Simulation summary

Task: estimate the optB88-vdW result for a sheet of β-vanadium(V) oxide (space group P2_1/m, No. 11) (1L).
Answer: ionization potential 8.9 eV

Q: What does PBE give for the (010) surface of S2 Se1 Te1 Zn4 (space group Cm, No. 8) (t_film = 4.0 Å)?
A: The ionization potential is 5.8 eV.

Q: What does PBE give for the (111) surface of antifluorite rubidium selenide (space group Fm-3m, No. 225) (t_film = 18.4 Å)?
A: The calculated direct band gap is 1.860 eV.

In experiments on CdSb (Pbca), the band gap is 0.45 eV (300 K, quoted from Ermanis and Miller).
Q: What does PBEsol give for cadmium antimonide (space group Pbca, No. 61) (remark: doubtful: the gap is so narrow that the bands may be crossed or inverted)?
A: The calculated band gap is 0.0 eV.

As measured, undoped BN (P-6m2) has an optical gap of 6.04 eV (deep-UV cryogenic micro-photoluminescence of the exciton).
Task: estimate the HSE06@PBE result for Ge_B (site 1 of 2) in boron nitride (space group P-6m2, No. 187) (substituted fraction x = 1/18).
Answer: calculated largest energy gap near the Fermi level 2.201 eV, calculated HOMO-LUMO gap 1.716 eV, total spin moment per cell 1 Bohr magnetons and largest on-site spin moment 0.206 Bohr magnetons

Q: What does PBE give for CoNiSi2 (cobalt nickel silicide) (space group Pmm2, No. 25)?
A: The magnetic moment is 0.1 μB/atom.

Task: estimate the PBE result for HfNbN2 (hafnium niobium nitride) (space group P-6m2, No. 187).
Answer: N(E) within ~0.2 eV of EF 0.349 states/eV per atom, mean carrier speed at the Fermi energy 4.536 10⁵ m/s, Voigt–Reuss–Hill shear modulus 163.7 GPa, aggregate Young's modulus Y (VRH) 412.5 GPa, c11 530.9 GPa and c12 177.4 GPa

Q: What does LDA give for Cl_Se in S3 Se1 Ti1 Zr1 (space group P3m1, No. 156) (substituted fraction x = 1/4) (remark: doubtful: it includes the strain energy of another functional's geometry)?
A: The ΔE_sub is -1.1 eV.